Task: estimate the PBEsol result for Mo3W5 in Cmmm.
Answer: volume 15.6 Å³ per atom

Q: What does rev-vdW-DF2 give for V₃TiC₄ in #65?
A: The volume is 9.2 Å³ per atom.

Q: What does AM05 give for ordered HfCuSiAs₀.₅P₀.₅ in #99?
A: The volume is 14.9 Å³ per atom.

Task: estimate the PBEsol result for ordered Si₀.₅Sn₀.₅ in #25.
Answer: volume 26.8 Å³ per atom

Q: What does LDA give for rhodium monoarsenide (RhAs) in #194?
A: The volume is 15.7 Å³ per atom.
In the lab, RhAs (Pnma) shows a volume of 15.09 Å³/atom (diffraction).

Task: estimate the r2SCAN result for Mn₈C₃N in #12.
Answer: volume 10.4 Å³ per atom

Task: estimate the HSE06 result for Hf₂GaSb₃ in #115 (at 1.5 GPa).
Answer: volume 21.7 Å³ per atom

Task: estimate the HSE06 result for AgScGeO4 in I-4.
Answer: volume 16.6 Å³ per atom

Task: estimate the MACE-MPA-0+D3(BJ) (machine-learned potential) result for Co4P4SeS3 in R3 (-1.2% biaxial strain in the (10-10) plane).
Answer: volume 13.2 Å³ per atom

Q: What does r2SCAN give for famatinite-type Cu₃AsSe₄?
A: The volume is 21.4 Å³ per atom.

Q: What does PET-OMat-S (machine-learned potential) give for Eu₄Pt in #10?
A: The volume is 39.6 Å³ per atom.

Task: estimate the PBEsol result for Mo₆PtGa in #200.
Answer: volume 15.0 Å³ per atom